Simulation summary

Crystal & Space group & Case & Method & Volume [Å³ per atom] & lab value \\
\hline
ilmenite-type magnesium metagermanate & R$\bar{3}$, No. 148 & - & revPBE & 10.5 & volume = 9.67 Å³/atom (diffraction) \\
potassium lutetium sulfide & R$\bar{3}$m, No. 166 & - & DFT-PBEsol & 23.9 & volume = 24.61 Å³/atom (301 K, diffraction) \\
CoNi$_2$Si$_6$ & Immm, No. 71 & (001) plane strained biaxially by -1.6% & GFN1-xTB (tight binding) & 14.2 & - \\
GeNbO$_4$ & R$\bar{3}$m, No. 166 & - & DFT-PBE & 10.3 & - \\
YAuCu4 & F-43m & +3% biaxial strain in the (001) plane & SevenNet-l3i5 (machine-learned potential) & 15.5 & - \\
SnF2 & Fm-3m & - & DFT-PBE & 17.3 & SnF2 (P212121): volume = 18.11 Å³/atom (diffraction) \\
GeTi$_3$O$_8$ & P2/m, No. 10 & - & optB88-vdW & 10.4 & - \\
Pb$_2$HgF$_6$ & I4/mmm, No. 139 & - & DFT-PBEsol & 16.0 & - \\
HfSnS2Se2 & P3m1 & -2.4% biaxial strain in the (0001) plane & DFT (LDA) & 22.0 & - \\
ordered Hf$_{0.25}$Ti$_{0.75}$Si & Pmmm, No. 47 & - & DFT-PBEsol & 14.9 & - \\
BeLa$_2$Sb$_2$Te & P$\bar{6}$m2, No. 187 & under 1.5 GPa & DFT-r2SCAN & 37.5 & - \\
Ga$_2$NP & P$\bar{4}$m2, No. 115 & - & DFT-PBEsol & 15.7 & - \\